At the MS2 level, hexagonal CdCl₂ (space group P6₃mc, no. 186) shows a calculated E_g^dir of 4.061 eV. In experiments on CdCl2 (R-3m), the band gap is 6.4 eV (single crystal, near-normal-incidence reflectance).